First-principles data

In experiments on RbTiO(PO4) (Pna21), the optical gap is 3.22 eV (along c, polarized transmission).
Q: What does r2SCAN0 give for RbTiO(PO4) (space group Pna21)?
A: The calculated minimum direct band gap is 5.99 eV.

Experimentally, Ga2O3 (C2/m) has a shear modulus of 88 GPa (β, Voigt average from measured single-crystal stiffnesses), a Young's modulus of 209.3 GPa (single crystal, resonant ultrasound spectroscopy) and a Poisson's ratio of 0.295 (β, single crystal).
Q: What does BEEF-vdW give for beta-Ga2O3 (space group C2/m)?
A: The shear modulus of a randomly oriented polycrystal is 67.7 GPa, the E (polycrystalline average) is 177 GPa, the orientation-averaged Poisson's ratio is 0.303, the C11 is 206 GPa, the C12 is 108 GPa and the C13 is 106 GPa.